First-principles data

compound, symmetry, case, functional, remark, result, experiment
Al3P2As, P3m1, "+1.5% uniaxial strain along [0001], other dimensions held", PBEsol, -, "energy relative to the unstrained cell 2.250 meV/atom; uniaxial stress, positive in tension 2.311 GPa", -
Mg3CTe, #221, -, SevenNet-l3i5 (machine-learned potential), -, volume 18 Å³/atom, -
SiMoN2, P4/mmm, -, PET-OMAD-S (machine-learned potential), without LO-TO splitting, highest zone-center phonon 500 cm-1, -
cubic lead zirconium oxide, -, -, PBE, -, density 7.893 g/cm³; mean distance to the nearest neighbour 2.262 Å; lattice constant a 4.177 Å; mean distance from the Zr site to its 6 nearest neighbours 2.089 Å, "density 7.9826 g/cm³ (cubic perovskite, 520 K, X-ray density from lattice constant), a = 4.15 Å (cubic, 573 K)"
Ge2Sn, #164, -, PET-OMAD-S (machine-learned potential), -, volume 27 Å³/atom, -
HgSbSe2, #156, -, SevenNet-0 (machine-learned potential), -, formation energy -0.1 eV/atom, -
cubic SrTiO3, Pm-3m, -, LAK, without LO-TO splitting, highest zone-center phonon 536 cm-1, "highest zone-centre phonon 546.1 cm⁻¹ (cubic perovskite, single crystal, 300 K, FTIR reflectivity)"
Ti2Ir3Pt3B2, #99, -, MACE-MPA-0 (machine-learned potential), -, volume 15 Å³/atom, -
Sr2TlAsI2, #187, -, PBE, -, lowest optical phonon at the zone centre (negative if imaginary) 30.98 cm⁻¹, -
ZrGeSiO6, #3, -, PBE, -, electron effective mass 0.84 m_e, -
hcp ruthenium metal, #194, -1.2% biaxial strain in the (11-20) plane, EAM (force field), -, "energy relative to the unstrained cell 9.208 meV/atom; mean in-plane stress, positive in tension -9.439 GPa", -
SnGe, #69, +0.75% shear strain between [010] and [100], MS2, -, computed band gap 0.0 eV, -
Ni2GeNb, Pmmn, -, PBEsol, -, volume 13 Å³/atom, -
MoSeTe, #164, "+3% biaxial strain in the (0001) plane, other dimensions held", PET-OMAD-S+D3(BJ) (machine-learned potential), -, "energy relative to the unstrained cell 23.19 meV/atom; mean in-plane stress, positive in tension 5.756 GPa", -
Mg3PH3, Pm-3m, -, LDA, without LO-TO splitting, highest zone-center phonon 629 cm-1, -
MoSi, #65, -, r2SCAN, -, computed band gap 0.0 eV, -
TaMoO4, #14, -, MACE-MPA-0 (machine-learned potential), doubtful: it relaxed to a cell whose proportions differ from the given one's by over 8%, volume 12 Å³/atom, -
Sr2AlBiO6, #123, -, PBEsol, -, lowest optical phonon at the zone centre (negative if imaginary) -153.4 cm⁻¹, -
WFePtNi, P4mm, -, PBEsol, -, density of states within about 0.2 eV of the Fermi level 0.827 states/eV per atom; mean Fermi velocity 3.218 10⁵ m/s; spin polarisation near the Fermi level -36.37 %; largest spin moment on one atom 2.800 μB, -
orthorhombic tritantalum pentanitride, -, -1.2% biaxial strain in the (001) plane, PBE, -, longest distance from N to its first shell of neighbours 2.257 Å; strain normal to the (001) plane 0.961 %, -
Ce2TaPO8, #8, -, PBE, -, formation energy -2.8 eV/atom, -
Pb5STe4, #139, +2% biaxial strain in the (001) plane, PBEsol, -, "energy relative to the unstrained cell 9.513 meV/atom; mean in-plane stress, positive in tension 2.277 GPa", -
hcp Co, P63/mmc, -, LDA, -, magnetic moment 1.6 μB/atom, "saturation moment per atom 1.71 μB (hexagonal, low temperature)"
Ge5Si3, R3m, +1.5% uniaxial strain along [0001], GFN1-xTB (tight binding), -, volume 24 Å³/atom, -